crystal	space group	case	method	remark	result	experiment
trigonal In2GaAlP4	P3m1	at 4 GPa	PBEsol+SOC	-	V/N 21.7 Å3/atom	-
monteponite (cadmium oxide)	-	-	PBEsol	without LO-TO splitting	highest Γ-point phonon frequency 259 cm-1	highest zone-centre phonon = 262 cm⁻¹ (rocksalt, infrared measurements)